DFT results

Within r2SCAN, Ag1 Ba1 Sb1 (#194) is found to have a volume of 31.8 Å3/atom. Measurements on it find a volume of 30.99 Å³/atom (diffraction).
As1 Li3 Se4 (#121) was studied in r2SCAN, where its high-frequency dielectric constant ε∞ equals 5.14, its min. optical phonon freq. (Γ point) equals 55 1/cm, its highest Γ-point phonon frequency including LO–TO splitting equals 402 1/cm and its mean infrared-active phonon frequency equals 251 1/cm.
Hf8 Li2 N12 Sr3 (#166) (wavelength: 633, thickness: 10) was studied in r2SCAN, where its absolute reflectance anisotropy between polarizations at 633 nm equals 25 points.
titanium monotelluride (#194) was studied in r2SCAN, where its volume equals 23.2 Å3/atom. When it is measured, the volume is 20.34 Å³/atom (diffraction).
H3 Pd1 Sc1 (#63) was studied in anisotropic Eliashberg theory in r2SCAN, where its superconducting transition temperature from anisotropic Eliashberg theory with the r2SCAN functional equals 10.2 K.
Within r2SCAN, YPd2Si2 (I4/mmm) is found to have a heat of formation of -0.97 eV atom⁻¹.
Within r2SCAN, Bi1 C2 Na1 O6 (#148) is found to have a volume of 12.4 Å3/atom.
As1 In3 Se3 (#156) was studied in r2SCAN+rVV10, where its mass per unit volume equals 5.54 g/cc, its energy above the lowest-energy combination of other phases equals 41 meV/atom and its cohesive energy Ec equals 3.27 eV atom⁻¹.
Within r2SCAN+rVV10, Sr2GaHf2N5 (P3m1) is found to have a theoretical band gap Eg of 0.93 eV.
Bi2 Nb3 Rb1 Sn2 (#166) was studied in r2SCAN, where its mass per unit volume equals 7.60 g/cc, its energy above the lowest-energy combination of other phases equals 7 meV/atom, its cohesive energy Ec equals 4.14 eV atom⁻¹ and its density of states at the Fermi level equals 0.29 per eV per atom.
LiPbSCl (P4/mmm) was studied in r2SCAN, where its volume equals 24.2 Å3/atom.
Ba5 Ge2 S19 Zr5 (#4) was studied in r2SCAN, where its heat of formation equals -1.78 eV atom⁻¹.
ordered As2Te1.5S1.5 (#4) was studied in DD-r2SCANH with spin-orbit coupling, where its Eg^dir − Eg (DD-r2SCANH) equals 0.11 eV.
Within HSE06, lithium dihydrogen phosphate (#9) is found to have a theoretical band gap Eg of 7.53 eV.
Within anisotropic Eliashberg theory in PBEsol, LuCd2 (P6/mmm) is found to have a critical temperature within the anisotropic Migdal–Eliashberg formalism of 0.3 K.
SrHg2IF (P4/nmm) was studied in r2SCAN, where its plasma energy (minimum over polarisation directions) equals 0.01 eV, its integrated solar absorptance A_sol of an optically flat surface equals 72 %, its LSPR quality factor −ε′/ε″ (λ = 1064 nm) equals 0.00, its reflectivity at 1064 nm equals 16 % and its absolute reflectance anisotropy between polarizations at 1064 nm equals 9 points.
Within HSE06, RbNbS2 (P63/mmc) is found to have a theoretical band gap Eg of 1.15 eV.
Within HSE06, Bi2 O8 Sb1 Ta1 (#2) is found to have a static relative permittivity of 35.4.
Within anisotropic Eliashberg theory in PBEsol, Sn1 Te1 Zr1 (#129) is found to have a critical temperature within the anisotropic Migdal–Eliashberg formalism of 0.0 K.
Hg1 Pb1 Tl1 Y1 (#123) was studied in r2SCAN, where its heat of formation equals -0.37 eV atom⁻¹.
N1 O1 Se2 Y3 (#12) was studied in r2SCAN, where its total magnetic moment per atom equals 0.00 μB per atom.
Cs3In4Sb4 (I4/mmm) was studied in r2SCAN+rVV10, where its heat of formation equals -0.44 eV atom⁻¹.
Within r2SCAN, alpha-Zn3P2 (P42/nmc) is found to have a heat of formation of -0.28 eV atom⁻¹. Measurements on it find a formation enthalpy of -38 kcal/mol (298 K).
Within r2SCAN, Fe1 Li4 Sb2 (#8) is found to have a mass per unit volume of 4.09 g/cc, an energy above the lowest-energy combination of other phases of 75 meV/atom and a cohesive energy Ec of 2.79 eV atom⁻¹.